DFT results

Compound, Space group, System, Theory, Remark, Result, experimental value
ZnC2Se2, Pc, +2.4% biaxial strain in the (010) plane, PBEsol, -, lattice parameter along the a axis 5.356 Å; b 4.334 Å; c 7.005 Å; crystallographic density D_x 5.287 g/cm3; avg. NN distance r_NN 1.813 Å; distance from zinc to the closest atom in its first coordination shell 2.110 Å, -
rock-salt niobium nitride, -, -, r2SCAN+SOC, -, volume per atom 11 Å³/atom, volume = 10.57 Å³/atom (diffraction)
MnPd, P4/mmm, -, LAK, doubtful: it relaxed to a cell whose proportions differ from the given one's by over 8%, mean density of states in a window of roughly ±0.4 eV centred on E_F 0.318 states/eV per atom; maximum spin magnetic moment on a single atom 4.233 μB, "MnPd (CuAuI type, P4/mmm): ordered moment = 4.4 μB (for Mn, 298 K, neutron diffraction)"
L12 AuCu3, -, -, PBE, -, E_f -0.1 eV per atom, formation enthalpy = -29 kJ/mol (320 K)
RuSn2, I4/mcm, -, r²SCAN, -, lattice parameter along the a axis 6.386 Å; c 5.775 Å; crystallographic density D_x 9.545 g/cm3; avg. NN distance r_NN 2.793 Å; distance from ruthenium to the closest atom in its first coordination shell 2.793 Å; largest Ru–ligand distance in the first coordination shell 2.888 Å, "a = 6.389, c = 5.693 Å (diffraction)"
S2Se2SiSn, C2, "+4.5% biaxial strain in (001), no Poisson relaxation", PBEsol, -, strain energy 14.22 meV atom⁻¹; average in-plane stress (σ_xx + σ_yy)/2 (tensile > 0) 1.731 GPa, -
titanium orthosilicate, Cmmm, -, LDA, -, lowest optical-branch frequency at the BZ center (negative for an imaginary mode) 124.5 1/cm, -
lead metaantimonate, R-3m, -, HSE06@PBE, -, theoretical band gap 3.5 eV, "PbSb2O6 (P-31m): optical gap = 3.54 eV (taking the edge as indirect, at an unstated temperature, by diffuse reflectance, on a powder)"